{"formula": "monoclinic BiAg₃Se₄", "sg": "#12", "xc": "r²SCAN+rVV10", "D_calc [g/cm^3]": 7.76, "energy above the convex hull of competing phases [meV per atom]": 27, "cohesive energy Ec [eV atom⁻¹]": 3.05, "total density of states (TDOS) at EF [per eV per atom]": 0.37}
{"formula": "orthorhombic CrK₂OF₅", "sg": "#63", "xc": "r²SCAN+U", "E_form [eV atom⁻¹]": -2.74}
{"formula": "trigonal InGeO₃", "sg": "#162", "xc": "AMSET without the carriers' screening of phonons (r²SCAN's bands fitted to HSE06's, with spin-orbit coupling)", "relative contribution of polar optical phonons to electron scattering in the pure crystal at 900 K [%]": 97, "AMSET n-type PF_best/PF_worst at 900 K and the optimal doping for the best axis": 1.3, "maximum n-type power factor along the best axis at 900 K (AMSET) [μW/(cm K²)]": 3.2, "electron conductivity σn at 900 K (10¹⁹ electrons/cm³, AMSET) [S/cm]": 28, "electron mobility at n = 10¹⁹ cm⁻³ and 900 K (AMSET) [cm2/V·s]": 18}
{"formula": "face-centered cubic zirconium", "xc": "linear response in r²SCAN", "e-ph coupling parameter λ from the r²SCAN meta-GGA": 1.28, "experiment": "Zr (hcp, P63/mmc): electron–phonon coupling constant = 0.41"}
{"formula": "triclinic In₃AsSe₆", "sg": "#2", "xc": "perturbation theory (r²SCAN)", "ε∞ used in AMSET": 8.7}
{"formula": "cubic Be₄NiLi", "sg": "#216", "xc": "r²SCAN", "computed electronic band gap [eV]": 0.00}
{"formula": "orthorhombic AuPd₄Mg₃", "sg": "#47", "xc": "r²SCAN, with independent particles", "extinction coefficient k of the film at 193 nm": 1.36, "index of refraction of the film at 193 nm": 1.17, "absorber thickness for OD = 3 at λ = 193 nm [nm]": 82}
{"formula": "KCu2Mg2V3O12", "sg": "C2/c", "xc": "r²SCAN+U", "maximum local magnetic moment [Bohr magnetons]": 0.74, "saturation magnetic polarisation Js [T]": 0.00, "ferromagnetic stabilization energy relative to the lowest competing magnetic order [meV per magnetic atom]": -6}
{"formula": "monoclinic thulium niobate", "sg": "#15", "xc": "r²SCAN", "lattice thermal conductivity along the most conductive direction at 300 K (BTE, r2SCAN) [W/(m·K)]": 5.83}
{"formula": "tetragonal Hf₂NiN₂", "sg": "#139", "xc": "r²SCAN", "E_form [eV atom⁻¹]": -1.56}
{"formula": "calcite-type FeBO3", "sg": "R-3c", "xc": "HSE", "birefringence at 193 nm from the HSE06 band structure": 0.121, "real part of the complex refractive index at 193 nm from HSE06 bands": 1.63}
{"formula": "orthorhombic Rh₄YGe₂", "sg": "#62", "case": "(210)-oriented surface", "xc": "r²SCAN", "workfunction [eV]": 3.70}
{"formula": "tetragonal Ir₂AcGe₂", "sg": "#129", "xc": "r²SCAN", "E_form [eV atom⁻¹]": -0.80}
{"formula": "monoclinic Mo₂LaO₆", "sg": "#4", "xc": "r²SCAN+U with independent particles and r²SCAN+U's gap, at long wavelengths", "independent-particle birefringence Δn in the long-wavelength limit": 0.322, "n(0) (IPA)": 2.34}
{"formula": "rock-salt calcium telluride", "sg": "#225", "xc": "derived from AMSET without the carriers' screening of phonons (r²SCAN's bands fitted to HSE06's, with spin-orbit coupling), and from the phonons' Boltzmann equation (r²SCAN+rVV10)", "peak n-type ZT at 900 K with the lattice thermal conductivity scaled from 300 K": 0.334}
{"formula": "orthorhombic Ti₃ZrN", "sg": "#63", "case": "(021)-oriented surface", "xc": "r²SCAN", "specific surface energy [J m⁻²]": 1.96}
{"formula": "tetragonal InZnAgTe₃", "sg": "#122", "xc": "r²SCAN", "V/N [Å3/atom]": 32.1}
{"formula": "galaxite (manganese aluminate)", "xc": "Boltzmann equation in r²SCAN", "remark": "without scattering by spins", "lattice thermal conductivity anisotropy ratio κ_max/κ_min at 300 K (BTE, r2SCAN)": 1.00, "lattice thermal conductivity along the least conductive direction at 300 K (BTE, r2SCAN) [W/(m·K)]": 17.30, "r2SCAN direction-averaged lattice thermal conductivity κL at 300 K [W/(m·K)]": 17.3}
{"formula": "rhombohedral ScCrB₂O₆", "sg": "#148", "xc": "r²SCAN+U", "remark": "the magnetic order is undecided", "maximum local magnetic moment [Bohr magnetons]": 2.48, "saturation magnetic polarisation Js [T]": 0.37, "ferromagnetic stabilization energy relative to the lowest competing magnetic order [meV per magnetic atom]": 0.0}
{"formula": "tetragonal CdLiKTe₂", "sg": "#119", "xc": "DD-r²SCANH with spin-orbit coupling", "bandgap difference (lowest direct − fundamental, DD-r2SCANH) [eV]": 0.00}
{"formula": "B2 TiCo", "sg": "Pm-3m", "xc": "r²SCAN", "V/N [Å3/atom]": 13.3}
{"formula": "rhombohedral Sr₄Te₃", "sg": "#166", "xc": "r²SCAN", "lowest Drude plasma frequency in any crystal direction [eV]": 0.62, "largest principal plasma frequency [eV]": 1.32, "unscreened plasma frequency along a [eV]": 1.32, "ωp,b [eV]": 1.32, "plasma energy along the c direction [eV]": 0.62, "vF (rms) [10⁵ m/s]": 3.40}
{"formula": "double perovskite TiZnGd₂O₆", "case": "(100)-oriented surface", "xc": "r²SCAN", "specific surface energy [J m⁻²]": 1.35}
{"formula": "CrAlMgO₄ spinel", "sg": "#74", "xc": "r²SCAN", "compression modulus [GPa]": 194}
{"formula": "TlMnF3", "sg": "Pm-3m", "xc": "HSE", "computed electronic band gap [eV]": 4.36}
{"formula": "Na2ZnSi2O6", "sg": "C2/c", "xc": "r²SCAN", "V/N [Å3/atom]": 13.1, "experiment": "volume = 12.91 Å³/atom (293 K, diffraction)"}
{"formula": "wurtzite-stannite CZTS", "xc": "strained cells' stresses (r²SCAN)", "longitudinal elastic modulus (AMSET input) [GPa]": 119}
{"formula": "monoclinic Al₂Mn₃B₂", "sg": "#10", "xc": "r²SCAN", "E_form [eV atom⁻¹]": -0.34}
{"formula": "Sc6Se5", "sg": "C2/m", "xc": "r²SCAN", "bulk resistivity at room temperature [μΩ·cm]": 115.5}
{"formula": "orthorhombic CuZr₂Si₄", "sg": "#63", "xc": "r²SCAN", "magnetization M [μB/atom]": 0.00}
{"formula": "tetragonal YLF", "sg": "#88", "case": "NM calculation", "xc": "r²SCAN+U", "V/N [Å3/atom]": 11.9, "experiment": "LiYF4 (I41/a): volume = 11.93 Å³/atom (diffraction)"}
{"formula": "hexagonal Bi₂ZnZr₆", "sg": "#189", "xc": "r²SCAN", "Drude plasma frequency calculated with r2SCAN [eV]": 2.57, "r2SCAN square-wire resistivity ρ (w = 8 nm, T = 300 K) [μΩ·cm]": 29.1, "electrical resistivity due to phonon scattering at 77 K, calculated with Ziman's formula and the r2SCAN functional [μΩ·cm]": 7.31, "electron transport lifetime τtr at 300 K (Drude model, r2SCAN) [fs]": 17.1, "relative temperature coefficient of the electron-phonon resistivity, d(ln ρ)/dT, at 300 K [% per K]": 0.357, "ρ_max/ρ_min over crystal directions in r2SCAN": 4.31}